{"compound": "Ge3AsP2", "system": "nanosheet", "method": "revPBE", "remark": "doubtful", "valence band maximum below the vacuum level [eV]": 5.40}
{"compound": "rock-salt CsCl", "space_group": "Fm-3m, no. 225", "method": "PBE", "calculated E_g^dir [eV]": 5.094, "expt.": "CsCl (CsCl type, Pm-3m): band gap 8.3 eV (mostly low-temperature values)"}
{"compound": "orthorhombic AuIn4", "space_group": "Ccce, no. 68", "method": "WC", "DOS within ~0.2 eV of E_F [states/eV per atom]": 0.368}
{"compound": "tetragonal Bi2O2Se", "space_group": "I4/mmm, no. 139", "system": "(101) surface plane, 3.7 Å film", "method": "LDA", "valence band maximum below the vacuum level [eV]": 5.38, "expt.": "Bi2O2Se (I4/mmm): ionisation energy 5.1 eV (n-type, valence band level)"}
{"compound": "orthorhombic Ga2AlAsSb2", "space_group": "F222, no. 22", "method": "MACE-MPA-0 (machine-learned potential)", "average volume per atom [Å³/atom]": 22.4}
{"compound": "tetragonal PtCoCu6", "space_group": "P4/mmm, no. 123", "method": "PET-OMat-S (machine-learned potential)", "average volume per atom [Å³/atom]": 12.2}
{"compound": "CuPt", "space_group": "P4/mmm", "method": "MACE-MPA-0 (machine-learned potential)", "remark": "doubtful: the cell and its end members may not have kept one structure", "alloy formation energy referenced to the Fm-3m phases of copper and platinum [meV per atom]": -137.6}
{"compound": "hexagonal Mn3Ir", "space_group": "P63/mmc, no. 194", "method": "PBE", "remark": "doubtful: it includes the strain energy of another functional's geometry", "E_form [eV/atom]": -0.11}
{"compound": "Pb6S5Se", "space_group": "C2/m", "system": "(100) surface, 12.8 Å film", "method": "r2SCAN", "valence band maximum below the vacuum level [eV]": 4.70}
{"compound": "In3Al2AsSb4", "space_group": "R3m", "system": "(11-20) surface, 6.7 Å film", "method": "PBE+D3(BJ)", "electron affinity [eV]": 4.55}
{"compound": "PdAuCuSn2", "space_group": "P3m1", "system": "(11-20) surface, 8.9 Å film", "method": "PBEsol", "surface formation energy [J/m^2]": 0.83}
{"compound": "rhombohedral GaAlSb2", "space_group": "R3m, no. 160", "system": "(11-20) surface plane, 8.7 Å film", "method": "PBE+D3(BJ)", "calculated bandgap [eV]": 0.69}
{"compound": "tetragonal Ba2ZrSnO6", "space_group": "P4/mmm, no. 123", "system": "Bi atom occupying a Zr lattice site, 1 in 4", "method": "LAK", "remark": "doubtful: the moment doesn't fit the electron count, so bands are partly filled on this k-mesh", "total spin moment per cell [Bohr magnetons]": 0.778, "largest on-site spin moment [Bohr magnetons]": 0.160}
{"compound": "BaHfSbBi", "space_group": "R3m", "system": "(11-20) surface, 6.6 Å film", "method": "PBE", "mean distance to the closest neighbouring atom [Å]": 3.035, "z_max − z_min of the slab's atomic positions [Å]": 5.272, "separation of the closest pair of atoms [Å]": 2.872}
{"compound": "orthorhombic CoNiSi2", "space_group": "Pmm2, no. 25", "system": "(110) surface plane, 8.7 Å film", "method": "r2SCAN", "calculated bandgap [eV]": 0.00}
{"compound": "monoclinic Sn2S3Se", "space_group": "C2/m, no. 12", "system": "nanosheet, 1 layer", "method": "r2SCAN+D3(BJ)", "remark": "doubtful", "valence band maximum below the vacuum level [eV]": 6.74}
{"compound": "rutile-type ZrO2", "system": "(001) surface plane, 8.1 Å film", "method": "PBEsol", "mean distance to the closest neighbouring atom [Å]": 2.004, "z_max − z_min of the slab's atomic positions [Å]": 6.420, "separation of the closest pair of atoms [Å]": 1.951}
{"compound": "monoclinic MgCd2Co3O6", "space_group": "Cm, no. 8", "method": "PBE", "average bond length from Co to its 4 closest atoms [Å]": 1.976}
{"compound": "trigonal Sc2GaN3", "space_group": "P-3m1, no. 164", "system": "neutral vacant N site (next to 3 Ga and 3 Sc), under -0.5% of biaxial strain in the (0001) plane ({111} on the underlying cubic axes), 24-atom cell", "method": "PBE", "calculated HOMO-LUMO gap [eV]": 0.000}
{"compound": "trigonal S", "space_group": "P3121, no. 152", "method": "PBE+D3(BJ)", "remark": "doubtful", "calculated bandgap [eV]": 1.69, "expt.": "S (Fddd): band gap 2.6 eV (300 K)"}
{"compound": "WC-type NbN", "system": "(11-20) surface plane, 7.4 Å film", "method": "PBEsol", "electron work function [eV]": 4.14, "expt.": "NbN (phase not stated): work function 3.92 eV"}
{"compound": "GeSiN2O", "space_group": "P21", "system": "(001) surface, 19.2 Å film", "method": "HSE06", "valence band maximum below the vacuum level [eV]": 7.43}
{"compound": "Si", "system": "(111) surface plane, 9.4 Å film, hydrogen-capped", "method": "rSCAN", "valence band maximum below the vacuum level [eV]": 5.00}
{"compound": "cinnabar HgTe", "system": "(10-10) surface plane, 10.4 Å film", "method": "PBE+D3(BJ)", "remark": "doubtful: it includes the strain energy of another functional's geometry", "surface formation energy [J/m^2]": 0.50}
{"compound": "orthorhombic Y2Sc3In2N7", "space_group": "Imm2, no. 44", "method": "PBE", "a [Å]": 3.320, "lattice constant b [Å]": 4.728, "cell length c [Å]": 22.98}
{"compound": "rhombohedral Sc4InN5", "space_group": "R-3m, no. 166", "system": "neutral In on the Sc site (site 2 of 2), 30-atom cell, from the pure elements", "method": "PET-MAD-S 1.6 (machine-learned potential)", "E_form [eV]": 4.74}
{"compound": "orthorhombic GeS", "space_group": "Pnma, no. 62", "system": "nanosheet, 1 layer", "method": "LDA", "electron affinity [eV]": 3.64, "expt.": "GeS (Pnma): electron affinity 4.11 eV (photoemission ionisation energy minus band gap)"}
{"compound": "B2 ZrRu", "system": "(110) surface plane, 9.1 Å film", "method": "PBE", "remark": "doubtful: it includes the strain energy of another functional's geometry", "surface formation energy [J/m^2]": 2.09}
{"compound": "ScSbSTe2", "space_group": "Cm", "system": "sheet, 1 layer", "method": "HSEsol", "remark": "doubtful", "valence band maximum below the vacuum level [eV]": 5.33}
{"compound": "trigonal CdZnO2", "space_group": "P3m1, no. 156", "system": "neutral vacant Cd site (site 2 of 3), 36-atom cell, from the pure elements", "method": "PET-OMat-S (machine-learned potential)", "E_form [eV]": 4.36}
{"compound": "hexagonal Ni3Sn", "system": "(0001) surface plane, 4.2 Å film", "method": "PBEsol", "electron work function [eV]": 4.74}
{"compound": "trigonal Nb2C", "space_group": "P-3m1, no. 164", "system": "(11-20) surface plane, 6.3 Å film", "method": "PBE", "surface formation energy [J/m^2]": 3.05}